Simulation summary

When Ti2CN in R-3m (on the lattice of Hf2CN) is calculated with PBEsol, the density of electronic states g(E) within roughly 0.2 eV on either side of the Fermi level is 0.426 states/eV per atom, the average electron speed at the Fermi level is 4.882 10⁵ m/s, the Drude plasma energy ħω_p averaged over directions is 5.288 eV, the ωp (basal plane) is 5.404 eV, the Drude plasma energy ħω_p along the c axis is 5.049 eV and the mean ρ0 × λ over crystal directions is 9.595 10⁻¹⁶ Ω m².

We ran r²SCAN on molybdenum in Im-3m (under biaxial strain of +0.8% in the (001) plane) and found that its density of electronic states g(E) within roughly 0.2 eV on either side of the Fermi level is 0.569 states/eV per atom, its average electron speed at the Fermi level is 8.192 10⁵ m/s, its Drude plasma energy ħω_p averaged over directions is 8.538 eV, its ωp (basal plane) is 8.524 eV, its Drude plasma energy ħω_p along the c axis is 8.567 eV and its mean ρ0 × λ over crystal directions is 6.344 10⁻¹⁶ Ω m². In experiments on Mo (Im-3m), the product of resistivity and mean free path is 6.2 10⁻¹⁶ Ω m² (film, 295 K, by Fuchs' model, Fuchs-Sondheimer fit of resistivity against thickness). In experiments on unstrained Mo (Im-3m), the plasma energy is 7.5 eV and the plasma energy is 7.46 eV (Drude fit by eye to infrared optical constants).

We ran optB88-vdW on KAgF4 in I4/mcm and found that its calculated Eg is 1.72 eV.

We ran GLLB-SC on rock-salt strontia in Fm-3m and found that its average electron effective mass is 0.58 m_e. Experimentally, it has an electron mass of 0.77 m_e (polaron, Hall mobility).

When ScGaAlN₃ in I4mm (under +4.5% shear between [110] and [001]) is calculated with HSEsol, the calculated Eg is 1.80 eV.

We ran PET-OMat-S (machine-learned potential) on C15 ZrMo₂ (under biaxial strain of -1.2% in the (001) plane) and found that its mean atomic volume is 18.2 Å3/atom. When unstrained ZrMo2 (Fd-3m) is measured, the volume is 18.20 Å³/atom (diffraction).

We ran PBEsol on CsRb₂I₃ in P-3m1 and found that its ne − no is 0.000.

When tantalum metal in Im-3m (at 4 gigapascals) is calculated with PET-OMAD-S (machine-learned potential), the bulk modulus K is 191 GPa. Experiment gives Ta (Im-3m) at ambient pressure a bulk modulus of 200 GPa.

We ran PET-OMAD-S (machine-learned potential) on ZrTe in P-6m2 (-2.4% uniaxial strain along [0001]) and found that its mean atomic volume is 23.3 Å3/atom. As measured, unstrained ZrTe (P-6m2) has a volume of 23.68 Å³/atom (diffraction).

When NiCuAl in I4mm is calculated with r²SCAN, the density of electronic states g(E) within roughly 0.2 eV on either side of the Fermi level is 0.432 states/eV per atom, the average electron speed at the Fermi level is 6.784 10⁵ m/s, the Drude plasma energy ħω_p averaged over directions is 6.969 eV, the ωp (basal plane) is 6.945 eV, the Drude plasma energy ħω_p along the c axis is 7.017 eV and the mean ρ0 × λ over crystal directions is 7.397 10⁻¹⁶ Ω m².

We ran PBEsol on L12 Au₃Ag and found that its mean atomic volume is 16.9 Å3/atom.

When Ga₃Sb₂As in I-4m2 is calculated with PET-OMAD-S (machine-learned potential), the bulk modulus K is 53 GPa.